Calculated properties

With Boltzmann equation in PET-MAD, on a structure that the potential relaxed and DFT didn't, we obtain for Rb2SrBeI4Br2 (Cmc21) (temperature: 300) a relative coherence contribution to the lattice thermal conductivity at 300 K (BTE, machine-learned potential) of 44.67 %, a relative contribution of four-phonon processes to the scattering of heat-carrying modes at 300 K, from the Boltzmann transport equation with a machine-learned potential of 15.2 %, a Λ50 at 300 K (phonon BTE, MLIP) of 7.2 nm, a lattice thermal conductivity along the a axis at 300 K from the Boltzmann transport equation with a machine learning interatomic potential of 0.22 W m-1 K-1, a κ_lat along the b axis at 300 K from the phonon Boltzmann equation with a machine-learned potential of 0.25 W m-1 K-1 and a lattice thermal conductivity κL in the c direction at 300 K from the phonon BTE with a machine learning interatomic potential of 0.31 W m-1 K-1.
With Boltzmann equation in PET-MAD, on a structure that the potential relaxed and DFT didn't, we obtain for PbCu2O2 (I41/acd) (temperature: 300) a relative coherence contribution to the lattice thermal conductivity at 300 K (BTE, machine-learned potential) of 32.14 %, a relative contribution of four-phonon processes to the scattering of heat-carrying modes at 300 K, from the Boltzmann transport equation with a machine-learned potential of 17.4 %, a Λ50 at 300 K (phonon BTE, MLIP) of 10.8 nm, a lattice thermal conductivity along the a axis at 300 K from the Boltzmann transport equation with a machine learning interatomic potential of 0.73 W m-1 K-1, a κ_lat along the b axis at 300 K from the phonon Boltzmann equation with a machine-learned potential of 0.73 W m-1 K-1 and a lattice thermal conductivity κL in the c direction at 300 K from the phonon BTE with a machine learning interatomic potential of 0.56 W m-1 K-1.
Calculations on PtGa2O5 (C2/c) (temperature: 300) with Boltzmann equation in PET-MAD, on a structure that the potential relaxed and DFT didn't yield a relative coherence contribution to the lattice thermal conductivity at 300 K (BTE, machine-learned potential) of 5.88 %, a relative contribution of four-phonon processes to the scattering of heat-carrying modes at 300 K, from the Boltzmann transport equation with a machine-learned potential of 9.8 %, a Λ50 at 300 K (phonon BTE, MLIP) of 39.4 nm, a lattice thermal conductivity along the a axis at 300 K from the Boltzmann transport equation with a machine learning interatomic potential of 6.27 W m-1 K-1, a κ_lat along the b axis at 300 K from the phonon Boltzmann equation with a machine-learned potential of 7.57 W m-1 K-1 and a lattice thermal conductivity κL in the c direction at 300 K from the phonon BTE with a machine learning interatomic potential of 8.70 W m-1 K-1.
Calculations on MgAl2O4 (Imma) (temperature: 300, grain: 20) with Boltzmann equation in PET-MAD, on a structure that the potential relaxed and DFT didn't yield a relative coherence contribution to the lattice thermal conductivity at 300 K (BTE, machine-learned potential) of 1.58 %, a relative contribution of four-phonon processes to the scattering of heat-carrying modes at 300 K, from the Boltzmann transport equation with a machine-learned potential of 3.0 %, a Λ50 at 300 K (phonon BTE, MLIP) of 84.9 nm, a lattice thermal conductivity along the a axis at 300 K from the Boltzmann transport equation with a machine learning interatomic potential of 44.35 W m-1 K-1, a κ_lat along the b axis at 300 K from the phonon Boltzmann equation with a machine-learned potential of 44.35 W m-1 K-1 and a lattice thermal conductivity κL in the c direction at 300 K from the phonon BTE with a machine learning interatomic potential of 46.84 W m-1 K-1. In experiments on MgAl2O4 (spinel, Fd-3m), the thermal conductivity is 14.6 W/(m K) (300 K) and the thermal conductivity is 15.1 W/(m K) (ceramic).
Calculations on Mg4NiO5 (I4/mmm) (temperature: 300) with Boltzmann equation in PET-OMat, on a structure that the potential relaxed and DFT didn't yield a relative coherence contribution to the lattice thermal conductivity at 300 K (BTE, machine-learned potential) of 3.39 %, a relative contribution of four-phonon processes to the scattering of heat-carrying modes at 300 K, from the Boltzmann transport equation with a machine-learned potential of 7.4 %, a Λ50 at 300 K (phonon BTE, MLIP) of 34.6 nm, a lattice thermal conductivity along the a axis at 300 K from the Boltzmann transport equation with a machine learning interatomic potential of 24.22 W m-1 K-1, a κ_lat along the b axis at 300 K from the phonon Boltzmann equation with a machine-learned potential of 24.22 W m-1 K-1 and a lattice thermal conductivity κL in the c direction at 300 K from the phonon BTE with a machine learning interatomic potential of 15.42 W m-1 K-1.
Calculations on MnO (F-43m) (temperature: 300, grain: 50) with Boltzmann equation in PET-OMat, on a structure that the potential relaxed and DFT didn't yield a relative coherence contribution to the lattice thermal conductivity at 300 K (BTE, machine-learned potential) of 1.24 %, a relative contribution of four-phonon processes to the scattering of heat-carrying modes at 300 K, from the Boltzmann transport equation with a machine-learned potential of 14.1 %, a Λ50 at 300 K (phonon BTE, MLIP) of 71.9 nm, a lattice thermal conductivity along the a axis at 300 K from the Boltzmann transport equation with a machine learning interatomic potential of 39.23 W m-1 K-1, a κ_lat along the b axis at 300 K from the phonon Boltzmann equation with a machine-learned potential of 39.23 W m-1 K-1 and a lattice thermal conductivity κL in the c direction at 300 K from the phonon BTE with a machine learning interatomic potential of 39.23 W m-1 K-1. Experiment gives MnO (Fm-3m) a thermal conductivity of 11 W/(m K) (298 K) and a thermal conductivity of 0.1 W/(cm K) (single crystal, 310 K, Verneuil-grown, unannealed).
With Boltzmann equation in PET-MAD, on a structure that the potential relaxed and DFT didn't, we obtain for PbLa2GeMo2O12 (C2/c) (temperature: 300) a relative coherence contribution to the lattice thermal conductivity at 300 K (BTE, machine-learned potential) of 52.26 %, a relative contribution of four-phonon processes to the scattering of heat-carrying modes at 300 K, from the Boltzmann transport equation with a machine-learned potential of 14.8 %, a Λ50 at 300 K (phonon BTE, MLIP) of 1.7 nm, a lattice thermal conductivity along the a axis at 300 K from the Boltzmann transport equation with a machine learning interatomic potential of 1.02 W m-1 K-1, a κ_lat along the b axis at 300 K from the phonon Boltzmann equation with a machine-learned potential of 0.94 W m-1 K-1 and a lattice thermal conductivity κL in the c direction at 300 K from the phonon BTE with a machine learning interatomic potential of 1.06 W m-1 K-1.
Calculations on Be7Al2SiB2O15 (R3m) (temperature: 300, grain: 20) with Boltzmann equation in PET-MAD, on a structure that the potential relaxed and DFT didn't yield a relative coherence contribution to the lattice thermal conductivity at 300 K (BTE, machine-learned potential) of 5.15 %, a relative contribution of four-phonon processes to the scattering of heat-carrying modes at 300 K, from the Boltzmann transport equation with a machine-learned potential of 2.4 %, a Λ50 at 300 K (phonon BTE, MLIP) of 40.2 nm, a lattice thermal conductivity along the a axis at 300 K from the Boltzmann transport equation with a machine learning interatomic potential of 20.11 W m-1 K-1, a κ_lat along the b axis at 300 K from the phonon Boltzmann equation with a machine-learned potential of 20.11 W m-1 K-1 and a lattice thermal conductivity κL in the c direction at 300 K from the phonon BTE with a machine learning interatomic potential of 7.09 W m-1 K-1.
Calculations on MnAlAsO6 (P312) (temperature: 300) with Boltzmann equation in PET-OMat, on a structure that the potential relaxed and DFT didn't yield a relative coherence contribution to the lattice thermal conductivity at 300 K (BTE, machine-learned potential) of 1.94 %, a relative contribution of four-phonon processes to the scattering of heat-carrying modes at 300 K, from the Boltzmann transport equation with a machine-learned potential of 3.1 %, a Λ50 at 300 K (phonon BTE, MLIP) of 45.7 nm, a lattice thermal conductivity along the a axis at 300 K from the Boltzmann transport equation with a machine learning interatomic potential of 18.24 W m-1 K-1, a κ_lat along the b axis at 300 K from the phonon Boltzmann equation with a machine-learned potential of 18.24 W m-1 K-1 and a lattice thermal conductivity κL in the c direction at 300 K from the phonon BTE with a machine learning interatomic potential of 13.34 W m-1 K-1.
Calculations on Mg3Zn5O8 (P3m1) (temperature: 300) with Boltzmann equation in PET-MAD, on a structure that the potential relaxed and DFT didn't yield a relative coherence contribution to the lattice thermal conductivity at 300 K (BTE, machine-learned potential) of 1.00 %, a relative contribution of four-phonon processes to the scattering of heat-carrying modes at 300 K, from the Boltzmann transport equation with a machine-learned potential of 7.0 %, a Λ50 at 300 K (phonon BTE, MLIP) of 60.1 nm, a lattice thermal conductivity along the a axis at 300 K from the Boltzmann transport equation with a machine learning interatomic potential of 36.84 W m-1 K-1, a κ_lat along the b axis at 300 K from the phonon Boltzmann equation with a machine-learned potential of 36.84 W m-1 K-1 and a lattice thermal conductivity κL in the c direction at 300 K from the phonon BTE with a machine learning interatomic potential of 15.68 W m-1 K-1.
Calculations on YPtSb (F-43m) (temperature: 300) with Boltzmann equation in PET-MAD, on a structure that the potential relaxed and DFT didn't yield a relative coherence contribution to the lattice thermal conductivity at 300 K (BTE, machine-learned potential) of 1.29 %, a relative contribution of four-phonon processes to the scattering of heat-carrying modes at 300 K, from the Boltzmann transport equation with a machine-learned potential of 4.9 %, a Λ50 at 300 K (phonon BTE, MLIP) of 57.2 nm, a lattice thermal conductivity along the a axis at 300 K from the Boltzmann transport equation with a machine learning interatomic potential of 3.66 W m-1 K-1, a κ_lat along the b axis at 300 K from the phonon Boltzmann equation with a machine-learned potential of 3.66 W m-1 K-1 and a lattice thermal conductivity κL in the c direction at 300 K from the phonon BTE with a machine learning interatomic potential of 3.66 W m-1 K-1.
Calculations on GaAl2SbAs2 (P3m1) (temperature: 300) with Boltzmann equation in PET-MAD, on a structure that the potential relaxed and DFT didn't yield a relative coherence contribution to the lattice thermal conductivity at 300 K (BTE, machine-learned potential) of 0.75 %, a relative contribution of four-phonon processes to the scattering of heat-carrying modes at 300 K, from the Boltzmann transport equation with a machine-learned potential of 10.9 %, a Λ50 at 300 K (phonon BTE, MLIP) of 202.9 nm, a lattice thermal conductivity along the a axis at 300 K from the Boltzmann transport equation with a machine learning interatomic potential of 36.52 W m-1 K-1, a κ_lat along the b axis at 300 K from the phonon Boltzmann equation with a machine-learned potential of 36.52 W m-1 K-1 and a lattice thermal conductivity κL in the c direction at 300 K from the phonon BTE with a machine learning interatomic potential of 17.90 W m-1 K-1.
With Boltzmann equation in PET-MAD, on a structure that the potential relaxed and DFT didn't, we obtain for LuOAt (P4/nmm) (temperature: 300) a relative coherence contribution to the lattice thermal conductivity at 300 K (BTE, machine-learned potential) of 2.00 %, a relative contribution of four-phonon processes to the scattering of heat-carrying modes at 300 K, from the Boltzmann transport equation with a machine-learned potential of 6.0 %, a Λ50 at 300 K (phonon BTE, MLIP) of 10.7 nm, a lattice thermal conductivity along the a axis at 300 K from the Boltzmann transport equation with a machine learning interatomic potential of 6.77 W m-1 K-1, a κ_lat along the b axis at 300 K from the phonon Boltzmann equation with a machine-learned potential of 6.77 W m-1 K-1 and a lattice thermal conductivity κL in the c direction at 300 K from the phonon BTE with a machine learning interatomic potential of 0.63 W m-1 K-1.
Calculations on CsKAl2O4 (P-1) (temperature: 300) with Boltzmann equation in PET-MAD, on a structure that the potential relaxed and DFT didn't yield a relative coherence contribution to the lattice thermal conductivity at 300 K (BTE, machine-learned potential) of 30.11 %, a relative contribution of four-phonon processes to the scattering of heat-carrying modes at 300 K, from the Boltzmann transport equation with a machine-learned potential of 12.1 %, a Λ50 at 300 K (phonon BTE, MLIP) of 2.5 nm, a lattice thermal conductivity along the a axis at 300 K from the Boltzmann transport equation with a machine learning interatomic potential of 2.81 W m-1 K-1, a κ_lat along the b axis at 300 K from the phonon Boltzmann equation with a machine-learned potential of 0.88 W m-1 K-1 and a lattice thermal conductivity κL in the c direction at 300 K from the phonon BTE with a machine learning interatomic potential of 2.56 W m-1 K-1.
Calculations on MgNiO2 (I41/amd) (temperature: 300) with Boltzmann equation in PET-OMat, on a structure that the potential relaxed and DFT didn't yield a relative coherence contribution to the lattice thermal conductivity at 300 K (BTE, machine-learned potential) of 2.11 %, a relative contribution of four-phonon processes to the scattering of heat-carrying modes at 300 K, from the Boltzmann transport equation with a machine-learned potential of 6.6 %, a Λ50 at 300 K (phonon BTE, MLIP) of 275.7 nm, a lattice thermal conductivity along the a axis at 300 K from the Boltzmann transport equation with a machine learning interatomic potential of 27.35 W m-1 K-1, a κ_lat along the b axis at 300 K from the phonon Boltzmann equation with a machine-learned potential of 27.35 W m-1 K-1 and a lattice thermal conductivity κL in the c direction at 300 K from the phonon BTE with a machine learning interatomic potential of 25.80 W m-1 K-1.
With Boltzmann equation in PET-MAD, on a structure that the potential relaxed and DFT didn't, we obtain for rock-salt YN (temperature: 300) a relative coherence contribution to the lattice thermal conductivity at 300 K (BTE, machine-learned potential) of 0.95 %, a relative contribution of four-phonon processes to the scattering of heat-carrying modes at 300 K, from the Boltzmann transport equation with a machine-learned potential of 7.6 %, a Λ50 at 300 K (phonon BTE, MLIP) of 37.6 nm, a lattice thermal conductivity along the a axis at 300 K from the Boltzmann transport equation with a machine learning interatomic potential of 16.71 W m-1 K-1, a κ_lat along the b axis at 300 K from the phonon Boltzmann equation with a machine-learned potential of 16.71 W m-1 K-1 and a lattice thermal conductivity κL in the c direction at 300 K from the phonon BTE with a machine learning interatomic potential of 16.71 W m-1 K-1.
Calculations on chalcopyrite ZnGeP2 (temperature: 300) with Boltzmann equation in PET-MAD, on a structure that the potential relaxed and DFT didn't yield a relative coherence contribution to the lattice thermal conductivity at 300 K (BTE, machine-learned potential) of 0.67 %, a relative contribution of four-phonon processes to the scattering of heat-carrying modes at 300 K, from the Boltzmann transport equation with a machine-learned potential of 9.7 %, a Λ50 at 300 K (phonon BTE, MLIP) of 419.7 nm, a lattice thermal conductivity along the a axis at 300 K from the Boltzmann transport equation with a machine learning interatomic potential of 40.01 W m-1 K-1, a κ_lat along the b axis at 300 K from the phonon Boltzmann equation with a machine-learned potential of 40.01 W m-1 K-1 and a lattice thermal conductivity κL in the c direction at 300 K from the phonon BTE with a machine learning interatomic potential of 39.06 W m-1 K-1. Experimentally, it has a thermal conductivity of 35 W/(m K) (in the basal plane, 300 K) and a thermal conductivity of 36 W/(m K) (chalcopyrite, single crystal, along c).
Calculations on ZnSnO2F2 (Cmmm) (temperature: 300, grain: 20) with Boltzmann equation in PET-MAD, on a structure that the potential relaxed and DFT didn't yield a relative coherence contribution to the lattice thermal conductivity at 300 K (BTE, machine-learned potential) of 2.36 %, a relative contribution of four-phonon processes to the scattering of heat-carrying modes at 300 K, from the Boltzmann transport equation with a machine-learned potential of 11.7 %, a Λ50 at 300 K (phonon BTE, MLIP) of 27.3 nm, a lattice thermal conductivity along the a axis at 300 K from the Boltzmann transport equation with a machine learning interatomic potential of 11.12 W m-1 K-1, a κ_lat along the b axis at 300 K from the phonon Boltzmann equation with a machine-learned potential of 6.70 W m-1 K-1 and a lattice thermal conductivity κL in the c direction at 300 K from the phonon BTE with a machine learning interatomic potential of 13.79 W m-1 K-1.
Calculations on CdGa4ON4 (Imm2) (temperature: 300) with Boltzmann equation in PET-MAD, on a structure that the potential relaxed and DFT didn't yield a relative coherence contribution to the lattice thermal conductivity at 300 K (BTE, machine-learned potential) of 0.61 %, a relative contribution of four-phonon processes to the scattering of heat-carrying modes at 300 K, from the Boltzmann transport equation with a machine-learned potential of 4.8 %, a Λ50 at 300 K (phonon BTE, MLIP) of 134.8 nm, a lattice thermal conductivity along the a axis at 300 K from the Boltzmann transport equation with a machine learning interatomic potential of 49.63 W m-1 K-1, a κ_lat along the b axis at 300 K from the phonon Boltzmann equation with a machine-learned potential of 28.76 W m-1 K-1 and a lattice thermal conductivity κL in the c direction at 300 K from the phonon BTE with a machine learning interatomic potential of 36.50 W m-1 K-1.
Calculations on KAl2GeSb (P3m1) (temperature: 300) with Boltzmann equation in PET-MAD, on a structure that the potential relaxed and DFT didn't yield a relative coherence contribution to the lattice thermal conductivity at 300 K (BTE, machine-learned potential) of 1.64 %, a relative contribution of four-phonon processes to the scattering of heat-carrying modes at 300 K, from the Boltzmann transport equation with a machine-learned potential of 14.0 %, a Λ50 at 300 K (phonon BTE, MLIP) of 23.0 nm, a lattice thermal conductivity along the a axis at 300 K from the Boltzmann transport equation with a machine learning interatomic potential of 4.62 W m-1 K-1, a κ_lat along the b axis at 300 K from the phonon Boltzmann equation with a machine-learned potential of 4.62 W m-1 K-1 and a lattice thermal conductivity κL in the c direction at 300 K from the phonon BTE with a machine learning interatomic potential of 1.48 W m-1 K-1.
With Boltzmann equation in PET-MAD, on a structure that the potential relaxed and DFT didn't, we obtain for K2Mg4GeAs2 (I4/mmm) (temperature: 300) a relative coherence contribution to the lattice thermal conductivity at 300 K (BTE, machine-learned potential) of 4.42 %, a relative contribution of four-phonon processes to the scattering of heat-carrying modes at 300 K, from the Boltzmann transport equation with a machine-learned potential of 11.3 %, a Λ50 at 300 K (phonon BTE, MLIP) of 19.3 nm, a lattice thermal conductivity along the a axis at 300 K from the Boltzmann transport equation with a machine learning interatomic potential of 5.80 W m-1 K-1, a κ_lat along the b axis at 300 K from the phonon Boltzmann equation with a machine-learned potential of 5.80 W m-1 K-1 and a lattice thermal conductivity κL in the c direction at 300 K from the phonon BTE with a machine learning interatomic potential of 1.64 W m-1 K-1.
With Boltzmann equation in PET-MAD, on a structure that the potential relaxed and DFT didn't, we obtain for MgW2O6 (P42/mnm) (temperature: 300) a relative coherence contribution to the lattice thermal conductivity at 300 K (BTE, machine-learned potential) of 4.00 %, a relative contribution of four-phonon processes to the scattering of heat-carrying modes at 300 K, from the Boltzmann transport equation with a machine-learned potential of 5.0 %, a Λ50 at 300 K (phonon BTE, MLIP) of 39.0 nm, a lattice thermal conductivity along the a axis at 300 K from the Boltzmann transport equation with a machine learning interatomic potential of 10.51 W m-1 K-1, a κ_lat along the b axis at 300 K from the phonon Boltzmann equation with a machine-learned potential of 10.51 W m-1 K-1 and a lattice thermal conductivity κL in the c direction at 300 K from the phonon BTE with a machine learning interatomic potential of 8.85 W m-1 K-1.
With Boltzmann equation in PET-MAD, on a structure that the potential relaxed and DFT didn't, we obtain for MgZnNBr (Pbca) (temperature: 300) a relative coherence contribution to the lattice thermal conductivity at 300 K (BTE, machine-learned potential) of 22.75 %, a relative contribution of four-phonon processes to the scattering of heat-carrying modes at 300 K, from the Boltzmann transport equation with a machine-learned potential of 9.6 %, a Λ50 at 300 K (phonon BTE, MLIP) of 15.9 nm, a lattice thermal conductivity along the a axis at 300 K from the Boltzmann transport equation with a machine learning interatomic potential of 1.89 W m-1 K-1, a κ_lat along the b axis at 300 K from the phonon Boltzmann equation with a machine-learned potential of 1.83 W m-1 K-1 and a lattice thermal conductivity κL in the c direction at 300 K from the phonon BTE with a machine learning interatomic potential of 1.67 W m-1 K-1.
Calculations on Cs7KPb7SnO12 (R3) (temperature: 300) with Boltzmann equation in PET-MAD, on a structure that the potential relaxed and DFT didn't yield a relative coherence contribution to the lattice thermal conductivity at 300 K (BTE, machine-learned potential) of 29.34 %, a relative contribution of four-phonon processes to the scattering of heat-carrying modes at 300 K, from the Boltzmann transport equation with a machine-learned potential of 9.7 %, a Λ50 at 300 K (phonon BTE, MLIP) of 22.5 nm, a lattice thermal conductivity along the a axis at 300 K from the Boltzmann transport equation with a machine learning interatomic potential of 0.73 W m-1 K-1, a κ_lat along the b axis at 300 K from the phonon Boltzmann equation with a machine-learned potential of 0.73 W m-1 K-1 and a lattice thermal conductivity κL in the c direction at 300 K from the phonon BTE with a machine learning interatomic potential of 0.69 W m-1 K-1.